Calculated properties

NbRu4Al3 (space group Cmmm), +1.6% biaxial strain in the (100) plane, other dimensions held
functional: HSE06
theoretical Eg: 0.00 eV

tetragonal NbTiTe (space group P4/nmm), on the lattice of TiNbSe
functional: HSE06+D3(BJ)
theoretical Eg: 0.00 eV

tetragonal Pt₂SrAs (space group I4̄2d)
functional: HSEsol+SOC
theoretical Eg: 0.00 eV

tetragonal Co₅Fe₄ (space group I4/mmm)
functional: HSE12s
theoretical Eg: 0.00 eV

tetragonal ordered In₀.₈Ga₀.₂As (space group I4̄)
functional: r2SCAN
theoretical Eg: 0.21 eV
measured: In0.8Ga0.2As (alloy, zinc blende, F-43m): band gap 0.56 eV (film, 77 K, photoluminescence)

tetragonal FeRhCaGe₂ (space group I4̄m2)
functional: vdW-DF-cx
theoretical Eg: 0.00 eV

monoclinic Sn₃Se₄ (space group C2/m), -3% biaxial strain in the (001) plane
functional: HSE06
theoretical Eg: 0.00 eV

rhombohedral Rb₃SbF₆ (space group R3)
functional: HSE06
theoretical Eg: 5.70 eV